DFT results

According to RS-DDH, Mg2TiO4 (space group C2/m) has a calculated VBM–CBM gap of 5.07 eV. According to PBEsol, CuRhPt4Al6 (space group I4/mmm) has a calculated VBM–CBM gap of 0.00 eV. According to DD-RSH-CAM, NiNbVO6 (space group P1) has a calculated VBM–CBM gap of 3.98 eV. At the PBEsol level, Mg2AlNO2 (space group Cmc21) shows a calculated VBM–CBM gap of 2.80 eV. According to HISS, Co2TaAl3 (space group Cmmm) has a calculated VBM–CBM gap of 0.00 eV. At the LDA level, Ba3CaMg2 (space group P4/mmm) shows a calculated VBM–CBM gap of 0.00 eV. At the rev-vdW-DF2 level, AgBrCl (space group P21/m) (-1% [010] uniaxial strain) shows a calculated VBM–CBM gap of 0.00 eV. At the PBEsol level, SrMgSi (space group P42/mmc) shows a calculated VBM–CBM gap of 0.00 eV. According to HSE06, Ga2In2BN5 (space group Imm2) has a calculated VBM–CBM gap of 1.86 eV. According to HSE03, Al2At3 (space group I41/amd) has a calculated VBM–CBM gap of 0.00 eV. According to HSE06, NaIn2GaBr4 (space group P2/m) has a calculated VBM–CBM gap of 1.82 eV. At the r2SCAN level, InScGe2O7 (space group C2) shows a calculated VBM–CBM gap of 3.65 eV. At the HSE06 level, ZrRuAl (space group P-62m) shows a calculated VBM–CBM gap of 0.00 eV. According to r²SCAN+rVV10, PtN2O2 (space group R-3m) (under 3 GPa) has a calculated VBM–CBM gap of 2.06 eV. At the rVV10 level, BiN2F5 (space group Immm) (+2.4% shear deformation between [010] and [100]) shows a calculated VBM–CBM gap of 2.08 eV. At the r2SCAN level, MnIn (space group P6/mmm) (-2% [11-20] uniaxial strain) shows a calculated VBM–CBM gap of 0.00 eV. According to r²SCAN-L, ScIn2Al (space group I-4m2) has a calculated VBM–CBM gap of 0.00 eV. According to HSE06, Ba2AuO3 (space group Immm) has a calculated VBM–CBM gap of 0.00 eV. According to HSE06, Ti4Mo4C3N (space group I4mm) has a calculated VBM–CBM gap of 0.00 eV. At the rVV10 level, InSbGeTe4 (space group R3m) (remark: doubtful: the gap is so narrow that the bands may be crossed or inverted) shows a calculated VBM–CBM gap of 0.03 eV. According to DD-r²SCANH, MgSc2O4 (space group Fd-3m) has a calculated VBM–CBM gap of 6.82 eV. According to LC-ωPBE, strontium metasilicate (space group Pm-3m) (+3% [110] uniaxial strain, lateral dimensions fixed) has a calculated VBM–CBM gap of 9.96 eV. At the vdW-DF3-opt2 level, LiNO2 (space group Amm2) shows a calculated VBM–CBM gap of 0.88 eV. At the HSE06 level, Ga2SnTe4 (space group C2/m) (constrained to the Ga2GeTe4 lattice) shows a calculated VBM–CBM gap of 0.00 eV. In the lab, unstrained Na3PS4 (P-421c) shows a band gap of 4.05 eV (powder, UV-vis diffuse reflectance). At the HSE06 level, sodium thiophosphate (space group Pmn21) (constrained to the Ag3PS4 lattice) shows a calculated VBM–CBM gap of 3.65 eV. At the DD-PBE0 level, InAl2P3 (space group I-4m2) (+2% biaxial strain parallel to (001)) shows a calculated VBM–CBM gap of 2.19 eV. Measurements on unstrained SiC (α (hexagonal), P63mc) find a band gap of 2.9 eV. At the PBEsol level, SiC (space group P42/mnm) (+1.6% biaxial strain in the (001) plane, other dimensions held) shows a calculated VBM–CBM gap of 1.96 eV. At the LDA level, GST124 (space group R3m) (+2% biaxial strain parallel to (0001)) shows a calculated VBM–CBM gap of 0.24 eV. According to B1WC, CaAgAsO4 (space group I-4) has a calculated VBM–CBM gap of 3.27 eV. At the HLE16 level, K3AuSeS (space group R3c) shows a calculated VBM–CBM gap of 3.40 eV. At the r2SCAN level, Na2ThP2 (space group P-3m1) (+4.5% [0001] uniaxial strain) shows a calculated VBM–CBM gap of 1.68 eV. When unstrained NbB2 (P6/mmm) is measured, the band gap is 0 eV (a metal, no gap). According to HSE06, AlB2-type niobium diboride (space group P6/mmm) (-1.6% biaxial strain parallel to (10-10)) has a calculated VBM–CBM gap of 0.00 eV.